Calculated properties

| compound | symmetry | system | theory | remark | result | experimental value |
|---|---|---|---|---|---|---|
| TaGe | P213, no. 198 | - | DFT-r2SCAN | - | enthalpy of formation -0.32 eV/atom | - |
| olivine-type CaYGaO4(121) surface | - | - | DFT-r2SCAN | may be polar | surface energy γ 1.48 J/m^2 | - |
| Ru3Ga(001) surface | C2/m, no. 12 | - | learned potential, on a structure that it relaxed and DFT didn't | - | MLIP adsorption energy of CO at the MLIP-relaxed geometry, without DFT relaxation -0.95 eV | - |
| Zr3NbMoMnGe3 | Immm, no. 71 | double counting: fixed, kelvin: 1200 | r2SCAN+DMFT at 1200 K with a fixed double counting | - | magnetic-ion character at the poorer band edge in DMFT, set to 0 if gapless or if a wide band determines the gap 0.00 % | - |
| OsBr3 | P63/mcm, no. 193 | - | r2SCAN+D3 | - | computed bandgap 0.00 eV | - |
| CsHfV12Sn7Sb7 | P-6m2, no. 187 | - | r2SCAN+rVV10 | - | rigidity modulus 44 GPa; modulus of elasticity 105 GPa | - |
| Mg4Mo2O9 | C2/c | - | r2SCAN+U | - | density 4.51 g/cm³; decomposition energy (negative if stable) 41 meV per atom | - |
| BaLa9Al2N8 | P4mm, no. 99 | - | DFT-r2SCAN | - | V/N 20.7 A^3/atom | - |
| Pa2CuAu3 | Fmmm, no. 69 | - | DFT-r2SCAN | - | bulk modulus B 134 GPa | - |
| Sb2S3 | R-3m, no. 166 | - | r2SCAN+rVV10 | - | V/N 24.4 A^3/atom | Sb2S3 (Pnma): volume = 24.16 Å³/atom (diffraction) |
| La7Cu6RhO21 | P-1, no. 2 | - | DFT-r2SCAN | - | V/N 11.7 A^3/atom | - |
| K2ZrSnTe4(121) surface | P2/c, no. 13 | - | r2SCAN+rVV10 | - | surface energy γ 0.31 J/m^2 | - |
| SiB12C2 | Cm | - | DFT-HSE06 | - | computed smallest direct band-gap energy Eg,dir 3.43 eV | - |
| CoGa5O9 | P-1, no. 2 | - | DFT-r2SCAN | - | density 5.96 g/cm³; decomposition energy (negative if stable) 23 meV per atom; atomisation energy per atom 4.90 eV/atom | - |
| Ca2MgTe3 | P63/mmc | - | a fit to the RPA's screening (on r2SCAN's bands) | - | inverse screening length 1.18 Å⁻¹ | - |
| YScCu2 | Fm-3m, no. 225 | - | DFT-r2SCAN | - | enthalpy of formation -0.22 eV/atom | - |